[MACE-MPA-0 (machine-learned potential)] WPt2Al4 in R-3m: energy of formation = -0.6 eV per atom
[PBEsol+SOC] AlCo5 in P4/mmm: density of states within about 0.2 eV of the Fermi level = 1.193 states/eV per atom, largest spin moment on one atom = 1.736 μB, largest orbital moment on one atom, in size = 0.084 μB
[MACE-MPA-0 (machine-learned potential)] Co6RhIr3 in P3m1: bulk modulus = 263 GPa
[PBEsol] Cs4Au2PAs in Amm2: calculated smallest direct gap = 0.821 eV
[r2SCAN+SOC] AgRhMg5 in P4/mmm: volume = 20 Å³ per atom
[LDA] CoRh5 in P2/m, ↑↑ spin arrangement: calculated band gap = 0.0 eV
[PBEsol+DMFT] In2ZnNi9 in P4/mmm: largest lasting moment of a d shell in the paramagnet = 0.297 μB, largest instantaneous moment of a d shell = 1.012 μB, mass enhancement of the quasiparticles = 1.930
[r²SCAN] Ga4PdCo2Ir in C2/m, C2/m ordering: net moment = 0.3 μB per atom
[PBE0-1/3] Ga3Al5PAs7 in Pm, on the lattice of In3Al5PAs7: calculated band gap = 2.7 eV
[r²SCAN] MgCd7S4Se4 in P3m1: hole mass (harmonic mean over directions) = 0.415 m_e
[r2SCAN+SOC] Fe2HfGe in Fm-3m: hole mass (harmonic mean over directions) = 0.294 m_e
[PBEsol] Rh5Ge in C2/m, (001)-plane biaxial strain: -3%: density of states within about 0.2 eV of the Fermi level = 1.125 states/eV per atom, energy relative to the unstrained cell = 44.09 meV/atom, mean in-plane stress, positive in tension = -18.29 GPa
[PBEsol] AlFe2Ti in P4/mmm: energy of formation = -0.5 eV per atom
[HSE06] ScK2H5 in P4/mmm, lattice fixed to that of K2AlH5: bulk modulus = 34 GPa
[LDA] KCN in Cc, at 2 GPa: volume = 18 Å³ per atom
[HSE06] YTaN2O in P4mm: calculated smallest direct gap = 2.645 eV [expt.: YTaN2O (alloy, Pnma): band gap = 2.1 eV (diffuse reflectance)]